1. monoclinic double perovskite Sr₂ScNbO₆(010), 11.4 Å film: r2SCAN+rVV10 valence band maximum below the vacuum level 6.05 eV
2. Nb₂W₂O₁₁ [R3̄m], sheet, 2 layers: rVV10 valence band maximum below the vacuum level 9.01 eV
3. Mg₅ZnO₆(110) [P4̄m2], 11.9 Å film: DFT (r2SCAN) valence band maximum below the vacuum level 5.21 eV
4. GaAlS3, neutral Ga-on-Al antisite in a sheet, 20-atom cell: hybrid DFT (HSE06) valence band maximum below the vacuum level 7.38 eV
5. Ba₂SrS₃(001) [Immm], 13.2 Å film: HSEsol+SOC valence band maximum below the vacuum level 4.34 eV
6. Li₂SrAsH(100) [Cmcm], 8.4 Å film: HISS valence band maximum below the vacuum level 4.21 eV
7. La₄N₂O₃(010) [C2/m], 3.7 Å film: DFT (r2SCAN) valence band maximum below the vacuum level 2.88 eV
8. Rb5Cl4I [C2/m], (100) surface, 20.5 Å film: vdW-DF2 valence band maximum below the vacuum level 4.69 eV
9. potassium hydrosulfide (KHS) [Cmcm], (100) surface, 9.3 Å film: DFT-PBEsol valence band maximum below the vacuum level 4.58 eV
10. MgZn₂S₃(100) [Cmc2₁], 11.6 Å film: PBEsol+U valence band maximum below the vacuum level 6.58 eV
11. Y₂GeCl₂ [P3̄m1], sheet, 2 layers: mBEEF valence band maximum below the vacuum level 4.53 eV
12. NaHgPS4 [I-4], (100) surface, 9.5 Å film: DFT-PBEsol (remark: doubtful: the cells may differ in a second way, such as a distortion that only some of them made, so their differences needn't come from the stated change) valence band maximum below the vacuum level 5.72 eV
13. YHOSe(110) [P2₁/m], 12.5 Å film: DFT (LDA) valence band maximum below the vacuum level 4.06 eV
14. NaAg₂TlSe₂(112̄0) [P3̄m1], 4.5 Å film: DFT (r2SCAN) valence band maximum below the vacuum level 4.40 eV
15. titanium trisulfide (TiS₃), neutral S on the Ti site in a sheet, 32-atom cell: SCAN (remark: doubtful) valence band maximum below the vacuum level 5.26 eV
16. ordered Zr₀.₅Ti₀.₅I₂ [Cm], sheet, 2 layers: rVV10 (remark: doubtful) valence band maximum below the vacuum level 4.21 eV
17. In2Al3P3As2 [Imm2], (100) surface, 8.1 Å film: hybrid DFT (HSE06) valence band maximum below the vacuum level 5.80 eV
18. InGeTe3 [P-31m], sheet, 4 layers: PBEsol+D3(BJ) valence band maximum below the vacuum level 5.21 eV
19. PbSn₂Te₃(010) [Immm], 15.9 Å film: SCAN+rVV10 valence band maximum below the vacuum level 4.32 eV
20. RbSnCl₂I(001) [P2₁/m], 8.2 Å film: DFT-PBEsol valence band maximum below the vacuum level 5.19 eV
21. Cd₃O₂Cl₂(001) [P2₁/c], 8.9 Å film: DFT (LDA) valence band maximum below the vacuum level 6.57 eV
22. Sn₂Si₅(100) [C2/m], 16.4 Å film, hydrogen-capped: HISS valence band maximum below the vacuum level 4.96 eV
23. Mg₂Cd₃S₄Te(112̄0) [R3m], 4.2 Å film: optB88-vdW valence band maximum below the vacuum level 5.95 eV
24. LiHTe(110) [Pmc2₁], 7.4 Å film: DFT-PBEsol valence band maximum below the vacuum level 5.13 eV
25. lithium antimonate (LiSbO₃) [R3̄c], (112̄0) surface, 5.2 Å film: MGGAC valence band maximum below the vacuum level 7.71 eV
26. Tl₂SeBr₆(101) [I4/m], 17.7 Å film: GAM valence band maximum below the vacuum level 6.42 eV
27. SrTiO3 [P21/m], (010) surface, 3.8 Å film: DFT (r2SCAN) valence band maximum below the vacuum level 5.59 eV; vs lab value: SrTiO3 (cubic perovskite, Pm-3m): ionisation energy = 7.5 eV ((001) face, photoelectron spectroscopy)
28. Cs₂K₂OsO₄(010) [C2/m], 12.8 Å film: DFT (r2SCAN) valence band maximum below the vacuum level 2.44 eV
29. Ba₄SbBr₅(110) [C2/m], 14.2 Å film: DFT (r2SCAN) valence band maximum below the vacuum level 3.94 eV
30. cesium selenide (Cs₂Se) [Fdd2], (010) surface, 9.6 Å film: DFT (LDA) valence band maximum below the vacuum level 2.88 eV
31. barium stannate (BaSnO₃) [C2/c], (010) surface, 10.4 Å film: BLYP valence band maximum below the vacuum level 3.57 eV; vs lab value: BaSnO3 (Pm-3m): ionisation energy = 7.01 eV
32. K2HgTe2 [C2/m], (010) surface, 14.1 Å film: r2SCAN+D3(BJ)-ATM valence band maximum below the vacuum level 4.90 eV